First-principles data

tetragonal Br2 Cl4 Rb2 Ti1 (I4/mmm) by DFT-PBEsol → computed smallest direct gap 1.764 eV
kesterite Cu$_{2}$ZnSnSe$_{4}$ (I$\bar{4}$) by PBE0-1/3 → computed smallest direct gap 2.198 eV; vs measured: band gap 1.0 eV
cubic O5 Si1 Sr3 (P$\bar{4}$3m) by AM05 → computed smallest direct gap 3.204 eV
tetragonal Ag1 Ba1 O4 P1 (I$\bar{4}$) by DFT-HSE06 → computed smallest direct gap 4.494 eV